Formula & Space group & Case & Functional & Remark & Result & observed \\
\hline
Ca1 Mg2 Se3 & Immm, orthorhombic & - & PBEsol & - & static dielectric constant κ 18 & - \\
elemental manganese & R-3m, rhombohedral & external pressure of 15 GPa & r²SCAN & - & cell volume per atom 10 Å^3/atom & Mn (I-43m) at ambient pressure: volume 12.20 Å³/atom (diffraction) \\
Cd1 Pb3 S1 Te3 & R3m, rhombohedral & - & PET-MAD-S 1.6 (machine-learned potential) & - & enthalpy of formation -0.5 eV/atom & - \\
H6 Mn1 Pt1 & R-3, rhombohedral & - & LDA+U & - & net magnetic moment μ 0.0 Bohr magnetons per atom & - \\
Na1 S1 Tl1 & P3m1, trigonal & - & HSE06 & - & cell volume per atom 28 Å^3/atom & - \\
Ag2 Al3 Sc1 & P6/mmm, hexagonal & same cell size and shape as ScCu$_2$Al$_3$ & HSE06 & without LO-TO splitting & highest-frequency Γ mode without LO–TO splitting 532 cm-1 & - \\
Al1 Mn1 Pt1 Rh1 & F-43m, cubic & - & HSE06 & - & enthalpy of formation -1.0 eV/atom & - \\
La6 Mn1 N2 Zn1 & I4/mmm, tetragonal & +2.4% (110) biaxial strain, out-of-plane dimension fixed & PBEsol & - & average DOS within approximately ±0.2 eV of the Fermi level 1.022 states/eV per atom; spin polarization near E$_F$ -8.13 %; maximum spin magnetic moment on a single atom 3.954 μB; elastic strain energy 10.37 meV/atom; average in-plane stress (tensile positive) 2.761 GPa & - \\
Ag2 Al1 B1 S4 & I-4, tetragonal & - & GW (G0W0 from r2SCAN) & - & calculated electronic band gap 3.3 eV & - \\
chalcopyrite silver thioaluminate & I-42d, tetragonal & - & r²SCAN & - & enthalpy of formation -0.9 eV/atom & - \\
IrNiCuAl & F-43m & - & PBEsol+DMFT & - & largest screened d-shell local moment in the paramagnetic phase 0.103 μB; largest equal-time local magnetic moment of any d shell 0.984 μB; m*/m$_{band}$ 1.260 & - \\
Co2RuSi2 & I4/mmm & +2% biaxial strain in the (001) plane & r2SCAN+SOC & - & net magnetic moment μ 0.4 Bohr magnetons per atom & - \\
CdSiS3 & R-3 & - & mBEEF & - & cell volume per atom 19 Å^3/atom & - \\
Al2 Ru1 & P4/mmm, tetragonal & - & HSE06 & - & enthalpy of formation -0.6 eV/atom & - \\
Rh1 S1 Y1 & F-43m, cubic & - & SevenNet-0 (machine-learned potential) & - & cell volume per atom 21 Å^3/atom & - \\
K2CaHfS4 & P2/m & - & PET-OMat-S (machine-learned potential) & - & isotropic shear modulus μ (Hill approximation) 27.86 GPa; Young's modulus E in the Hill approximation 68.78 GPa; Poisson's ratio (Voigt–Reuss–Hill average) 0.234; polycrystalline longitudinal sound velocity 4.766 km s⁻¹; aggregate shear-wave velocity V$_S$ 2.808 km s⁻¹; Debye temperature from elastic constants 317.0 K & - \\
Fr1 Sc1 Se2 & R-3m, rhombohedral & - & PET-MAD-S 1.6+D3(BJ) (machine-learned potential) & - & c$_{44}$ 21.57 GPa; Poisson's ratio (Voigt–Reuss–Hill average) 0.251; polycrystalline longitudinal sound velocity 3.526 km s⁻¹; aggregate shear-wave velocity V$_S$ 2.034 km s⁻¹; Debye temperature from elastic constants 216.8 K & - \\
ordered ZnSe$_{0.4}$Te$_{0.6}$ & I-4m2, tetragonal & - & PBEsol & - & m$_e$* 0.08 m_0 & - \\
Ta2WNi & P4/mmm & - & EAM (force field) & - & bulk modulus B 179 GPa & - \\
C1 Ge1 Ti2 & R3m, rhombohedral & - & MS-B86bl & - & average DOS within approximately ±0.2 eV of the Fermi level 0.430 states/eV per atom; mean Fermi velocity ⟨v$_F$⟩ 4.724 10⁵ m/s & - \\
Ag1 Cu3 Se6 Si2 & P1, triclinic & - & PBEsol & - & bulk modulus B 71 GPa & - \\
Ni1 Sc1 Zn1 Zr1 & P4mm, tetragonal & - & PET-OMat-S (machine-learned potential) & - & max. Γ phonon freq. (computed cell) 245.5 cm-1 & - \\
Cd1 Hg2 S4 Zn1 & Cm, monoclinic & - & Stillinger-Weber (force field) & - & cell volume per atom 24 Å^3/atom & - \\
Cl6 Ge1 K2 Sr1 & R3, rhombohedral & - & PBEsol & - & softest optical mode frequency at q = 0 (negative if unstable) 57.61 cm-1; mean electronic dielectric constant ε$_∞$ 3.112; directionally averaged long-wavelength refractive index 1.764; n$_e$ − n$_o$ -0.008 & - \\